Simulation summary

- indium(III) phosphide, biaxially strained by -1.5% in the (001) plane: Vashishta (force field) (remark: without LO-TO splitting) highest optical phonon frequency at Γ 331 cm⁻¹; vs experiment: unstrained InP (zinc blende (B3), F-43m): highest zone-centre phonon = 306.9 cm⁻¹ (confocal micro-Raman)